First-principles data

* In3GaSe2S2 [R3m]: DFT (LDA) calculated smallest direct gap 0.426 eV
* F6InSc [P-3m1]: DFT-PBE (remark: doubtful) hole mass (harmonic mean over directions) 3.711 m_e
* rhombohedral I3Sb, +0.5% equibiaxial strain in (0001): DFT (LDA) calculated band gap 1.92 eV [experimental value: unstrained I3Sb (R-3): band gap = 2.3 eV]
* hexagonal Ag2O [P-3m1]: LAK volume 15.7 Å³ per atom [experimental value: Ag2O (Pn-3m): volume = 17.50 Å³/atom (diffraction)]
* SnTaTe4, 2D form: DFT-PBE (remark: without LO-TO splitting) highest zone-center phonon frequency 173 cm⁻¹
* Mg2S3SeZn2 [P3m1], +1.6% equibiaxial strain in (10-10): DFT-PBEsol volume 21.9 Å³ per atom
* MgSe2Zn [R3m]: DFT-PBE lowest optical phonon at the zone centre (negative if imaginary) 53.81 cm⁻¹
* Ag3Au3Sn2 [Pmm2]: DFT (LDA) density of states within about 0.2 eV of the Fermi level 0.268 states/eV per atom
* CdHg4S5 [I-4m2]: SevenNet-0+D3(BJ) (machine-learned potential) lowest optical phonon at the zone centre (negative if imaginary) 15.17 cm⁻¹
* AgBr6Rb2Sc [P4/mmm], P4/mmm atomic arrangement with 67% mixed pairs: DFT-PBE energy relative to the Fm-3m order 14.50 meV/atom
* Al2NP [P3m1], -2.25% equibiaxial strain in (10-10): DFT-PBE lowest optical phonon at the zone centre (negative if imaginary) 141.2 cm⁻¹
* K2O6SbTa [P4/mmm]: PBE0@PBE calculated band gap 3.10 eV
* AlNb2O8Sc [C222], +3.6% equibiaxial strain in (010): DFT-r2SCAN (remark: doubtful) hole mass (harmonic mean over directions) 3.167 m_e, energy relative to the unstrained cell 30.63 meV/atom
* H6MgZr [R-3m], in the unit cell of CdZrH6: DFT-PBEsol calculated band gap 0.00 eV
* Co2Rh2Ru2TaTi [Pmmm], +2.4% equibiaxial strain in (001): DFT-PBE density of states within about 0.2 eV of the Fermi level 1.047 states/eV per atom
* Cl5Hf2SiSr2 [Immm], -0.5% equibiaxial strain in (010): DFT-PBEsol lattice constant a 3.876 Å, lattice constant b 7.563 Å, lattice constant c 15.94 Å, density 5.243 g/cm³, mean distance to the nearest neighbour 2.661 Å, shortest distance from Si to its first shell of neighbours 2.533 Å
* B4LaNi3O12 [R32]: PBE+U formation energy -2.27 eV per atom
* GaAl3N4 [Pm], -3% uniaxial strain along [100]: DFT-PBE lattice constant a 4.930 Å, lattice constant b 3.170 Å, lattice constant c 5.488 Å, density 4.002 g/cm³, mean distance to the nearest neighbour 1.898 Å, shortest distance from Al to its first shell of neighbours 1.883 Å
* Mo2NbO8Ti [Pmmm]: PET-OMat-S (machine-learned potential) (remark: doubtful: it relaxed to a cell whose proportions differ from the given one's by over 8%) volume 11.9 Å³ per atom
* 4H-CSi [P63mc], 6 GPa: HSE06+D3(BJ) calculated band gap 3.18 eV [experimental value: CSi (4H, P63mc) at ambient pressure: band gap = 3.2 eV (scanning tunnelling spectroscopy)]
* ZrTi3O8 [Pm]: DFT-PBEsol volume 17.5 Å³ per atom
* Ge2S5Sb2 [Cm]: HSE06@PBE calculated band gap 0.45 eV
* O6Pb2SnTi [Pmm2], -1.5% equibiaxial strain in (001): SevenNet-l3i5 (machine-learned potential) volume 14.5 Å³ per atom
* neighborite (F3MgNa), +1.5% equibiaxial strain in (001): DFT-r2SCAN longest distance from Mg to its first shell of neighbours 2.002 Å